DFT results

V4Cr3 (Cm) by SevenNet-l3i5 (machine-learned potential) => volume 12.5 Å³ per atom
Li2RhAl (F-43m) by LAK => volume 13.6 Å³ per atom [lab value: volume = 13.57 Å³/atom (diffraction)]
ThZrN2I2 (P4mm) by rev-vdW-DF2 => volume 24.0 Å³ per atom
Na2LiCoH6 (P-3m1) by r²SCAN => volume 10.4 Å³ per atom
ZrTi3Co4Ge4 (Pm) by r²SCAN => volume 14.0 Å³ per atom
Y2Sc2AlN5 (C2/m) by r²SCAN+rVV10 => volume 12.1 Å³ per atom
PbSb2O6 (P-31m) by AM05 => volume 14.9 Å³ per atom [lab value: volume = 14.54 Å³/atom (diffraction)]
BiIn2SbTe6 (Pm) by r²SCAN+D4 => volume 33.0 Å³ per atom
LaBiO2Te (I4mm) by MACE-MPA-0 (machine-learned potential) => volume 21.6 Å³ per atom
La5SnTe4 (I4/m) by MACE-MPA-0 (machine-learned potential) => volume 34.5 Å³ per atom
MoReS3Se (Cm) by r²SCAN+D3(BJ) => volume 18.4 Å³ per atom
CaRuO3 (R-3c) by GGA-PBEsol => volume 11.1 Å³ per atom [lab value: CaRuO3 (Pnma): volume = 11.29 Å³/atom (diffraction)]
CaZrSiGeO7 (P1) by MACE-MPA-0 (machine-learned potential) => volume 13.5 Å³ per atom
Sc3HfO6 (P21/m) by MACE-MPA-0 (machine-learned potential) => volume 11.2 Å³ per atom
Ag4Au5Cu (P2/m) by r²SCAN => volume 16.8 Å³ per atom
AuCu2 (I4/mmm) by EAM (force field) => volume 13.4 Å³ per atom